DFT results

Al₂In₄B₂SbAs₇ in Amm2, no. 38
functional: DFT-r2SCAN
volume: 23.6 Å³ per atom

TiPbCl₆ in R3, no. 146
functional: rev-vdW-DF2
volume: 27.5 Å³ per atom

CrKS₂ in R-3m, no. 166, (11-20) slab, 7.2-Å-thick slab
functional: DFT-PBEsol
electron affinity: 3.19 eV

NiCoFe in I4mm, no. 107, neutral point defect Cᵢ, supercell size: 27 atoms, reference: pure elements
functional: DFT-PBE
remark: doubtful
formation energy: 0.56 eV

AlIn₂PAs₂ in Cm, no. 8, (010) slab, 6.3-Å-thick slab
functional: PET-MAD-S 1.6 (machine-learned potential)
surface energy: 0.74 J/m²

L11 PtCo, point defect Zn_Co, x_Zn = 6.25%
functional: DFT-PBEsol
lattice constant a: 2.673 Å
lattice constant c: 12.71 Å
mean distance from the doped site to its 12 nearest neighbours: 2.694 Å
change in volume per atom: 0.372 %

SbVS4 in P-6m2, Ti substituting for V, 1 in 4
functional: DFT (LDA)
remark: doubtful
net spin moment of the cell: 2.979 μB
largest spin moment on one atom: 1.038 μB

SnMgO₃, film with its surfaces parallel to the (0001) planes, about 10 Å thick, with calcium in place of the outermost magnesium
functional: HSEsol
calculated smallest direct gap: 3.934 eV

CaSrPBr in P4/mmm, no. 123, (110) slab, 9.2-Å-thick slab
functional: DFT-HSE06
calculated smallest direct gap: 1.312 eV

zinc-blende AlAs in F-43m, (110) surface, 6.0 Å film
functional: DFT-PBE
electron affinity: 5.02 eV
experiment: AlAs (zincblende, F-43m): electron affinity 3.5 eV (298 K)

GeSi₂N₄ in P2₁/m, no. 11, (010) slab, 5.9-Å-thick slab
functional: DFT-PBE
electron affinity: 4.47 eV

Mg₈S₇Se in P3m1, no. 156, neutral point defect V_S (site 6 of 7), 48 atoms per supercell
functional: DFT-PBEsol
mean outward shift of the defect site's first shell of neighbours: -0.222 Å
largest shift of a host atom: 0.307 Å

Pb5CdTe6 in P-1, neutral Te-on-Pb antisite (site 2 of 3), 24-atom cell
functional: DFT-PBE
calculated widest gap near the Fermi level: 0.600 eV
calculated gap between filled and empty levels: 0.600 eV

Al₈MoTi₃ in Imm2, no. 44, neutral point defect V_Al (site 4 of 8), supercell size: 24 atoms, reference: pure elements
functional: DFT-r2SCAN
remark: doubtful: it includes the strain energy of another functional's geometry
formation energy: 2.27 eV

alpha-SnSe in Pnma, sheet, 3 layers
functional: DFT-PBE
electron affinity: 3.78 eV
experiment: SnSe (orthorhombic (GeS-type, Pnma)): electron affinity 4.03 eV ((100) face, photoemission plus optical absorption)

MgSiN₂ in P3m1, no. 156, (11-20) slab, 10.8-Å-thick slab
functional: DFT-r2SCAN
ionization potential: 4.71 eV